[r2SCAN+U] Na₃Co(CO₃)₂Cl [Fd3̄, cubic]: volume per atom = 13.1 Å³/atom; vs lab value: volume = 13.18 Å³/atom (123 K, diffraction)
[r2SCAN+rVV10] C₁₅H₁₄FNO₄ [Pc, monoclinic]: volume per atom = 8.9 Å³/atom
[r2SCAN+rVV10] Sr₃Ag₄Sb₄ [Immm, orthorhombic]: volume per atom = 25.9 Å³/atom
[r2SCAN] Ti3Ta2Mn3 [Immm]: volume per atom = 15.5 Å³/atom
[r2SCAN] CuFeCrTe₄ [P4₁22, tetragonal]: volume per atom = 24.6 Å³/atom
[r2SCAN] Rb2LiLuF6 [Fm-3m]: volume per atom = 15.2 Å³/atom
[r2SCAN] Sc₄IrPt₃ [Pmmm, orthorhombic]: volume per atom = 17.4 Å³/atom
[r2SCAN] Ba₂PdGe₆ [P3̄m1, trigonal]: volume per atom = 24.3 Å³/atom